DFT results

compound	symmetry	system	functional	result	lab value
SrMg2Sn2	I4/mmm	-	r2SCAN	density of electronic states g(E) within roughly 0.2 eV on either side of the Fermi level 0.291 states/eV per atom; free-carrier plasma energy averaged over all directions 2.685 eV; Drude plasma frequency for light polarized in the basal plane 2.724 eV; intraband plasma energy for polarisation parallel to the c axis 2.606 eV; (ρλ)_avg over directions 41.23 10⁻¹⁶ Ω m²; (ρλ)_ab 41.75 10⁻¹⁶ Ω m²	-
TiMo7	P4/mmm	-	vdW-DF3-opt1	density of electronic states g(E) within roughly 0.2 eV on either side of the Fermi level 0.528 states/eV per atom	-
La2PtCu	Amm2	-3.6% biaxial strain in the (100) plane	mBEEF	density of electronic states g(E) within roughly 0.2 eV on either side of the Fermi level 0.825 states/eV per atom; average Fermi velocity 4.265 10⁵ m/s	-
tetragonal Bi2TmO4Br	P4/mmm	-	HSE06	density of electronic states g(E) within roughly 0.2 eV on either side of the Fermi level 0.382 states/eV per atom; spin polarization near E_F -100 %; maximum local spin moment 1.944 μB	-
hexagonal Mo3Nb2N5	P-6m2	constrained to the W2Mo3N5 lattice	PBEsol	density of electronic states g(E) within roughly 0.2 eV on either side of the Fermi level 0.365 states/eV per atom	-
Hf2Ti2CN3	Pmmm	on the lattice of Hf2Zr2CN3	OFR2	density of electronic states g(E) within roughly 0.2 eV on either side of the Fermi level 0.387 states/eV per atom	-
trigonal PdBaSbO6	P312	-	PBEsol	density of electronic states g(E) within roughly 0.2 eV on either side of the Fermi level 0.843 states/eV per atom; Voigt–Reuss–Hill shear modulus 34.98 GPa; Young's modulus E in the Hill approximation 93.20 GPa; elastic stiffness c11 177.7 GPa; elastic stiffness c12 96.73 GPa; elastic stiffness c13 56.68 GPa	-
tetragonal CdGeAs2	P-4m2	-	PBEsol	density of electronic states g(E) within roughly 0.2 eV on either side of the Fermi level 0.187 states/eV per atom; average Fermi velocity 3.919 10⁵ m/s; Voigt–Reuss–Hill shear modulus 22.03 GPa; Young's modulus E in the Hill approximation 58.79 GPa; elastic stiffness c11 81.32 GPa; elastic stiffness c12 43.94 GPa	CdGeAs2 (I-42d): shear modulus = 29.5 GPa, Young's modulus = 76.2 GPa